Simulation summary

Q: What does RPBE give for the (010) face of orthorhombic FeNiB2 [Amm2, no. 38] (7.1 Å thick)?
A: The work function Φ is 4.31 eV.

Q: What does PBEsol give for the (010) face of monoclinic IrCu5Al4 [C2/m, no. 12] (4.0 Å thick)?
A: The work function Φ is 4.55 eV.

Experimentally, CrB (Cmcm) has a work function of 3.03 eV (298 K).
Task: estimate the PBEsol result for the (001) face of orthorhombic CrB (8.7 Å thick).
Answer: work function Φ 4.81 eV

Task: estimate the vdW-DF-cx result for the (11-20) face of P2-NaCoO2 (7.3 Å thick).
Answer: work function Φ 2.75 eV

Q: What does BLYP give for the (100) face of orthorhombic CoNiAl2 [Pmma, no. 51] (4.0 Å thick)?
A: The work function Φ is 4.06 eV.

Task: estimate the r2SCAN result for a neutral Cu vacancy in a sheet of CuBr2 (36-atom cell) (remark: doubtful: the cells may be in different spin or electronic states, so their differences needn't come from the stated change).
Answer: work function Φ 6.36 eV

Task: estimate the PBE result for the (100) surface of MnFeCo [Fmm2] (5.5 Å film).
Answer: work function Φ 3.46 eV

Q: What does PBE give for the (11-20) face of hexagonal Sb2InP3 [P-6m2, no. 187] (9.3 Å thick)?
A: The work function Φ is 4.55 eV.

Q: What does PBE give for a (100) film of PtGe2 (about 12 Å thick, with Pb for the outermost Ge)?
A: The work function Φ is 4.12 eV.

Task: estimate the rev-vdW-DF2 result for the (100) face of orthorhombic SrSi [Cmcm, no. 63] (4.7 Å thick).
Answer: work function Φ 2.61 eV

Q: What does r2SCAN give for a 2D form of TaMoS4?
A: The work function Φ is 6.11 eV.

Task: estimate the PBE result for the (001) face of monoclinic Co2Cu [P2/m, no. 10] (6.1 Å thick).
Answer: work function Φ 4.87 eV

Task: estimate the vdW-DF2 result for a (100)-oriented film of TiSi (about 10 Å thick, with vanadium in place of the outermost silicon).
Answer: work function Φ 3.30 eV

Task: estimate the r2SCAN result for the (100) surface of RuB2 [Pmmn] (8.6 Å film).
Answer: work function Φ 5.04 eV

In experiments on Sb (R-3m), the work function is 4.7 eV.
Task: estimate the PBE result for the (0001) face of gray antimony (Sb) (7.3 Å thick).
Answer: work function Φ 4.09 eV

Q: What does PBE give for the (100) face of tetragonal CsRb [P4/mmm, no. 123] (7.0 Å thick)?
A: The work function Φ is 2.06 eV.

Q: What does PBEsol give for the (11-20) surface of Ti4CdAlC2 [P-6m2] (7.6 Å film)?
A: The work function Φ is 3.41 eV.

Measurements on Al (α-Al, fcc, Fm-3m) find a work function of 4.28 eV.
Q: What does LDA give for the (311) face of α-Al (8.5 Å thick)?
A: The work function Φ is 4.08 eV.

Task: estimate the PBE result for a (001)-oriented film of MnO (about 11 Å thick, with nickel in place of the outermost manganese).
Answer: work function Φ 4.47 eV

In experiments on FeSe (P4/nmm), the work function is 5.05 eV (on the (001) face, by laser photoemission, on a cleaved crystal).
Task: estimate the LDA result for a 2D form of tetragonal FeSe [P4/nmm, no. 129] (2L) (remark: doubtful).
Answer: work function Φ 4.59 eV

Q: What does PBE+D3 give for the (100) face of orthorhombic BaSi [Cmcm, no. 63] (10.1 Å thick)?
A: The work function Φ is 2.76 eV.

Task: estimate the PBE result for the (100) face of tetragonal AgCuAl [I4mm, no. 107] (4.7 Å thick).
Answer: work function Φ 4.23 eV

Q: What does r2SCAN give for the (100) face of monoclinic Fe2Co5 [C2/m, no. 12] (11.8 Å thick)?
A: The work function Φ is 4.12 eV.

Q: What does PBEsol give for the (110) face of orthorhombic FeNiB [Fmmm, no. 69] (5.3 Å thick)?
A: The work function Φ is 4.65 eV.